Q: What does r²SCAN give for Ti3CuAl2 (space group P2/m)?
A: The cell parameter a is 4.847 Å, the b is 5.519 Å, the c is 6.887 Å, the theoretical density is 4.707 g cm⁻³, the ⟨dNN⟩ is 2.742 Å and the ∠(a, c) of the conventional cell is 90.96 degrees.

Q: What does r²SCAN give for ZnPd4Y2Si3 (space group P-4m2)?
A: The cell parameter a is 4.157 Å and the c is 10.02 Å.

Q: What does HSE06 give for Rb3BAs2 (space group C2/c)?
A: The cell parameter a is 9.879 Å, the b is 9.520 Å, the c is 9.628 Å, the theoretical density is 3.268 g cm⁻³, the ⟨dNN⟩ is 2.604 Å and the ∠(a, c) of the conventional cell is 110.6 degrees.
Measurements on it find a = 9.772, b = 9.443, c = 9.649 Å (on the paper's own axes) and a density of 3.334 g/cm³ (monoclinic, single crystal, X-ray density).

Task: estimate the r²SCAN result for a Te_I center in a sheet of cadmium(II) iodide (1 in 24).
Answer: cell parameter a 4.273 Å, vertical distance between the top and bottom atoms 3.585 Å, average bond length at the dopant site (3 nearest neighbors) 2.916 Å and areal strain based on area per atom -0.656 %

Q: What does HSE06 give for RbClF (space group I4/mmm)?
A: The cell parameter a is 4.020 Å, the c is 19.11 Å, the theoretical density is 3.010 g cm⁻³, the ⟨dNN⟩ is 2.430 Å and the minimum distance between any two atoms is 2.025 Å.

Task: estimate the r²SCAN result for Zr substituting for Ca in CaYPd6 (space group P4/mmm) (1 in 4).
Answer: cell parameter a 4.088 Å, c 8.139 Å, average bond length at the dopant site (12 nearest neighbors) 2.829 Å and relative change in volume per atom -0.961 %

Task: estimate the r²SCAN result for a Ga_Ge center (next to 6 Ni and 3 Pd) in NiPdGe (space group P31m) (1 in 9).
Answer: cell parameter a 6.214 Å, c 3.600 Å, average bond length at the dopant site (9 nearest neighbors) 2.441 Å and relative change in volume per atom 0.046 %

Q: What does r²SCAN give for a Pt_Rh center in RhKO2 (space group R-3m) (1 in 7)?
A: The cell parameter a is 3.226 Å, the c is 17.04 Å, the average bond length at the dopant site (6 nearest neighbors) is 2.150 Å and the relative change in volume per atom is 1.373 %.

Q: What does r²SCAN give for alpha-cristobalite germania?
A: The cell parameter a is 4.980 Å and the c is 7.124 Å.
In the lab, it shows a = 4.99, c = 7.06 Å (α-cristobalite type).

Task: estimate the HSE06 result for a Cu_Zn center in ZnCd2Mg2S5 (space group Cm) (1 in 5).
Answer: cell parameter a 13.38 Å, b 4.044 Å, c 9.872 Å, average bond length at the dopant site (4 nearest neighbors) 2.339 Å and relative change in volume per atom -0.310 %

Q: What does r²SCAN give for a Li_Zn center in SnInZn (space group F-43m) (1 in 8)?
A: The cell parameter a is 6.594 Å, the average bond length at the dopant site (8 nearest neighbors) is 2.810 Å and the relative change in volume per atom is -0.938 %.

Q: What does PBEsol give for SnPtU (space group P-62m)?
A: The cell parameter a is 7.301 Å, the c is 4.144 Å, the theoretical density is 14.37 g cm⁻³, the ⟨dNN⟩ is 2.854 Å and the minimum distance between any two atoms is 2.769 Å.

Q: What does r²SCAN give for MoTiGe4 (space group F222)?
A: The cell parameter a is 4.895 Å, the b is 8.693 Å, the c is 8.730 Å, the theoretical density is 7.765 g cm⁻³, the ⟨dNN⟩ is 2.589 Å and the minimum distance between any two atoms is 2.572 Å.

Task: estimate the r²SCAN result for a Sr_Ba center (10-fold site) in Ba2GeBi2 (space group C2/m) (1 in 12).
Answer: cell parameter a 13.03 Å, b 4.610 Å, c 13.37 Å, average bond length at the dopant site (10 nearest neighbors) 3.741 Å and relative change in volume per atom -0.737 %

Task: estimate the r²SCAN result for an As_Si center in AlCo2Si2 (space group P-3m1) (1 in 18).
Answer: cell parameter a 3.903 Å, c 4.586 Å, average bond length at the dopant site (11 nearest neighbors) 2.586 Å and relative change in volume per atom 0.572 %

Q: What does PBEsol give for BaTiO3 (space group Pm)?
A: The cell parameter a is 3.956 Å, the b is 3.956 Å and the c is 4.043 Å.